Simulation summary

orthorhombic Hf1 O3 Sr1 in Imma / G0W0@r²SCAN / min. Eg^dir (G0W0, r2SCAN start) 6.42 eV / difference between the direct and fundamental band gaps (G0W0 from r2SCAN) 0.10 eV [lab value: Hf1 O3 Sr1 (Pnma): band gap 6.1 eV (film, spectroscopic ellipsometry)]
monoclinic Be1 H2 O2 in C2, start: r²SCAN / G0W0@r²SCAN / min. Eg^dir (G0W0, r2SCAN start) 9.06 eV / difference between the direct and fundamental band gaps (G0W0 from r2SCAN) 0.00 eV
smithsonite (ZnCO3) in R-3c, start: r²SCAN / G0W0@r²SCAN / min. Eg^dir (G0W0, r2SCAN start) 7.92 eV / difference between the direct and fundamental band gaps (G0W0 from r2SCAN) 1.01 eV
perovskite KMgF3 in Pm-3m, start: r²SCAN / G0W0@r²SCAN / min. Eg^dir (G0W0, r2SCAN start) 12.75 eV / difference between the direct and fundamental band gaps (G0W0 from r2SCAN) 0.33 eV
tetragonal Au1 Cl2 Tl1 in I4/mcm, start: r²SCAN / G0W0@r²SCAN / min. Eg^dir (G0W0, r2SCAN start) 2.79 eV / difference between the direct and fundamental band gaps (G0W0 from r2SCAN) 0.00 eV
LaLu2AcTe6 in Amm2 / G0W0@r²SCAN / min. Eg^dir (G0W0, r2SCAN start) 1.57 eV / difference between the direct and fundamental band gaps (G0W0 from r2SCAN) 0.49 eV
tetragonal Li2 O4 W1 in I-42d, start: r²SCAN / G0W0@r²SCAN / min. Eg^dir (G0W0, r2SCAN start) 7.93 eV / difference between the direct and fundamental band gaps (G0W0 from r2SCAN) 0.03 eV
Tl2HgSb2Te5 in R3m, start: r²SCAN / G0W0@r²SCAN / min. Eg^dir (G0W0, r2SCAN start) 0.89 eV / difference between the direct and fundamental band gaps (G0W0 from r2SCAN) 0.03 eV